Simulation summary

## CuBeGaSe3 (Cm)
r²SCAN results
volume per atom: 20 Å³ per atom

## fergusonite-type EuTaO4
r²SCAN results
volume per atom: 13 Å³ per atom

## Bi3InO7 (C2221)
r²SCAN results
volume per atom: 14 Å³ per atom

## MgZr2O5 (magnesium zirconium oxide) (Cmcm, orthorhombic)
r²SCAN results
volume per atom: 13 Å³ per atom

## X2-Sc2SiO5 (C2/c)
r²SCAN results
volume per atom: 12 Å³ per atom

## Na2Li2B2O5 (Cmcm)
r²SCAN results
volume per atom: 10 Å³ per atom
experiment: volume 10.07 Å³/atom (296 K, diffraction)

## ZnMnO3 (zinc manganese oxide) (R-3, rhombohedral)
r2SCAN+U results
volume per atom: 10 Å³ per atom

## BaB6 (barium boride) (Pm-3m, cubic)
r²SCAN results
volume per atom: 11 Å³ per atom
experiment: volume 11.11 Å³/atom (diffraction)

## CaMg30VO32 (calcium magnesium vanadium oxide) (P4/mmm, tetragonal)
r2SCAN+U results
volume per atom: 9 Å³ per atom

## Ba2SrWO6 (C2/m)
r²SCAN results
volume per atom: 16 Å³ per atom

## CsMgI3 (cesium magnesium iodide) (P63/mmc, hexagonal)
r2SCAN+rVV10 results
volume per atom: 40 Å³ per atom

## BaSrPtO3 (C2/m)
r²SCAN results
volume per atom: 16 Å³ per atom

## AgCrP2Se6 (C2, monoclinic)
r2SCAN+rVV10 results
volume per atom: 23 Å³ per atom

## Li2ZnBr4 (lithium zinc bromide) (Pnma, orthorhombic)
r²SCAN results
volume per atom: 25 Å³ per atom
experiment: volume 24.79 Å³/atom (diffraction)

## V2Fe3Ge2 (vanadium iron germanide) (R3m, rhombohedral)
r²SCAN results
volume per atom: 12 Å³ per atom

## CuU3O10 (copper uranium oxide) (P-1, triclinic)
r²SCAN results
volume per atom: 15 Å³ per atom

## Rb2LiVS4 (rubidium lithium vanadium sulfide) (Fddd, orthorhombic)
r2SCAN+rVV10 results
volume per atom: 27 Å³ per atom
experiment: volume 27.53 Å³/atom (diffraction)

## SrO3 (strontium oxide) (Aea2, orthorhombic)
r²SCAN results
volume per atom: 14 Å³ per atom

## Cd2ZnSe3 (cadmium zinc selenide) (Imm2, orthorhombic)
r2SCAN+rVV10 results
volume per atom: 26 Å³ per atom

## FeSbSe (P21/c, monoclinic)
r²SCAN results
volume per atom: 18 Å³ per atom

## rock-salt PrP
r2SCAN+rVV10 results
volume per atom: 26 Å³ per atom
experiment: volume 25.86 Å³/atom (diffraction)

## Ba4Bi3 intermetallic (I-43d, cubic)
r2SCAN+rVV10 results
volume per atom: 42 Å³ per atom
experiment: volume 41.94 Å³/atom (diffraction)

## SrLaAl3O7 (strontium lanthanum aluminum oxide) (Cmm2, orthorhombic)
r²SCAN results
volume per atom: 14 Å³ per atom

## Ca2FeReO6 (calcium iron rhenium oxide) (P21/c, monoclinic)
r2SCAN+U results
volume per atom: 12 Å³ per atom

## CsMgH3 (R-3m)
r²SCAN results
volume per atom: 17 Å³ per atom

## SbP2O6F (C2/c, monoclinic)
r²SCAN results
volume per atom: 15 Å³ per atom

## Zr5ZnSn3 intermetallic (P63/mcm, hexagonal)
r²SCAN results
volume per atom: 21 Å³ per atom

## W3Se2S4 (P-6m2, hexagonal)
r2SCAN+rVV10 results
volume per atom: 20 Å³ per atom

## Ag4CuF5 (silver copper fluoride) (I4/m, tetragonal)
r²SCAN results
volume per atom: 14 Å³ per atom

## Ba4Cr2WMoO12 (R-3m, rhombohedral)
r2SCAN+U results
volume per atom: 13 Å³ per atom

## BaCa6O(AsO4)4 (R-3m, rhombohedral)
r²SCAN results
volume per atom: 14 Å³ per atom

## MnSc2O4 (manganese scandium oxide) (Fd-3m, cubic)
r2SCAN+U results
volume per atom: 12 Å³ per atom